First-principles data

| Crystal | Symmetry | System | lab value | Functional | Result |
|---|---|---|---|---|---|
| InGa3Al2N6 | R3, no. 146 | - | - | r2SCAN | reciprocal of the direction-averaged inverse hole effective mass 0.588 mₑ |
| tetragonal SrMoO4 | - | at 12 GPa | SrMoO4 (I41/a) at ambient pressure: volume = 14.55 Å³/atom (diffraction) | MACE-MPA-0 (machine-learned potential) | volume 13.5 Å^3/atom |